- Sr2VO3(PO4) (space group Cm): r²SCAN n (E ∥ b) 1.700, refractive index n for polarisation along θ = 2° from z, φ = 180° from x 1.703, refractive index n for polarisation along θ = 88° from z, φ = 0° from x 1.739
- F9K5Th (space group Cmc21): r²SCAN n (E ∥ a) 1.436, n (E ∥ b) 1.442, n_c 1.428; vs lab value: F9K5Th (phase not stated): refractive index 1.403 (at 589 nm, middle principal value)
- Ga2S3TeZn (space group P1): r²SCAN refractive index n for polarisation along θ = 90° from z, φ = −137° from x 2.496, refractive index n for polarisation along θ = 58° from z, φ = −46° from x 2.513, refractive index n for polarisation along θ = 32° from z, φ = 133° from x 2.550
- CaSSeSr (space group R3m): r2SCAN and r2SCAN+rVV10 n (E ⊥ c) 2.169, n_c 2.167
- ordered CdSe0.5S0.5 (space group P-4m2): r2SCAN and r2SCAN+rVV10 n (E ⊥ c) 2.452, n_c 2.447; vs lab value: CdSe0.5S0.5 (alloy, P63mc): refractive index 2.35 (film, transmission)
- ordered Sn0.5Ge0.5Se (space group Pmc21): r²SCAN n (E ∥ a) 3.868, n (E ∥ b) 3.663, n_c 3.773
- Hg(IO3)2 (space group P21): r²SCAN refractive index n for polarisation along θ = 54° from z, φ = 180° from x 2.070, refractive index n for polarisation along θ = 36° from z, φ = 0° from x 2.114, n (E ∥ b) 2.174
- K2PbP4O12 (space group I-4): r²SCAN n (E ⊥ c) 1.613, n_c 1.619